Calculations on PtPdSe<sub>4</sub> (platinum palladium selenide) [No. 14] ((001) biaxial strain, ε = +3%) with r2SCAN+rVV10 yield a V/N of 22.6 Å³/atom.
Calculations on γ-MoC ((0001) biaxial strain, ε = +2%) with AM05 yield a V/N of 10.4 Å³/atom.
Calculations on InAl2AsPSb [C2] with DFT-HSE06 yield a V/N of 25.7 Å³/atom.
With vdW-DF3-opt2, we obtain for BaCaNi<sub>2</sub>Si<sub>2</sub> (barium calcium nickel silicide) [No. 99] a V/N of 22.1 Å³/atom.
With DFT (LDA), we obtain for HfTa<sub>2</sub>C<sub>3</sub> (hafnium tantalum carbide) [No. 71] a V/N of 11.2 Å³/atom.
With DFT-r2SCAN, we obtain for Hg<sub>2</sub>Mg<sub>2</sub>Te<sub>3</sub>Se [No. 42] a V/N of 32.8 Å³/atom.
Calculations on SnO2 [Pbca] with DFT-r2SCAN yield a V/N of 10.9 Å³/atom. Experimentally, SnO2 (P42/mnm) has a volume of 11.92 Å³/atom (diffraction).
With DFT-r2SCAN, we obtain for Ba<sub>3</sub>PtO<sub>4</sub> (barium platinum oxide) [No. 139] ((001) biaxial strain, ε = +0.5%) a V/N of 18.3 Å³/atom.
With BEEF-vdW, we obtain for MgSnTe<sub>2</sub> (magnesium tin telluride) [No. 156] a V/N of 35.9 Å³/atom.
Calculations on CaCd<sub>2</sub>ZnTe<sub>4</sub> (calcium cadmium zinc telluride) [No. 160] with DFT-PBEsol yield a V/N of 34.5 Å³/atom.
With DFT-r2SCAN, we obtain for alpha-Ga<sub>2</sub>O<sub>3</sub> (uniaxial [1-100] strain of +1.5%) a V/N of 9.7 Å³/atom. Experiment gives unstrained Ga2O3 (C2/m) a volume of 10.44 Å³/atom (273 K, diffraction).
Calculations on Ti<sub>3</sub>RhNi<sub>2</sub> intermetallic [No. 123] with DFT-r2SCAN yield a V/N of 13.8 Å³/atom.